First-principles data

With PET-OMAD-S+D3(BJ) (machine-learned potential), we obtain for ordered BaS₀.₅Te₀.₅ (No. 166) an average volume per atom of 35 Å^3/atom. With r2SCAN, we obtain for InBAs₂ (No. 160) a lowest zone-center optical phonon frequency (negative if imaginary) of 64.21 1/cm. Calculations on AgLiTcCl6 (R3) with rVV10 yield a ΔHf of -1.0 eV atom⁻¹. With BLYP+D4, we obtain for cubic LaAlO3 (Pm-3m) a lowest zone-center optical phonon frequency (negative if imaginary) of 149.0 1/cm. With PBEsol, we obtain for Pd (-1% equibiaxial strain in (001)) a density of states N(E) averaged over approximately EF ± 0.2 eV of 2.097 states/eV per atom, an avg. Fermi velocity vF of 3.012 10⁵ m/s, a strain-induced change in total energy of 1.474 meV atom⁻¹ and an avg. in-plane stress (+ = tension) of -1.802 GPa. Calculations on AgHgAsS3 (Cc) with PBE yield an a-axis lattice constant of 6.784 Å, a b-axis lattice constant of 11.51 Å, a unit-cell edge length c of 7.900 Å, a theoretical density of 5.616 g cm⁻³, an average nearest-neighbor distance of 2.374 Å and a cell angle beta (conventional cell) of 113.2 deg. As measured, it has a = 6.643, c = 7.732 Å (X-ray diffraction, on the paper's own axes) and a density of 6.11 g/cm³ (laffittite). Calculations on Al₃As₂Sb (No. 156) with LDA yield a theoretical VBM–CBM gap of 0.7 eV. With PBEsol+SOC, we obtain for PdPtSi₂ (No. 26) a density of states N(E) averaged over approximately EF ± 0.2 eV of 0.256 states/eV per atom. Calculations on ordered Sn₀.₂₅Si₀.₂₅Ge₀.₅ (No. 186) (-0.8% equibiaxial strain in (0001)) with MACE-MPA-0 (machine-learned potential) yield a strain-induced change in total energy of 1.282 meV atom⁻¹ and an avg. in-plane stress (+ = tension) of -1.016 GPa. Calculations on Au₄EuSi₂ (No. 131) with PBE+U yield a maximum local spin moment of 6.710 Bohr magnetons. With PBEsol, we obtain for ordered MgS₀.₅Se₀.₅ (No. 8) a ΔHf of -1.3 eV atom⁻¹. Calculations on Ti₃YLa₂O₉ (No. 164) with MACE-MPA-0 (machine-learned potential) (remark: without LO-TO splitting) yield a highest optical phonon frequency at Γ of 669 1/cm.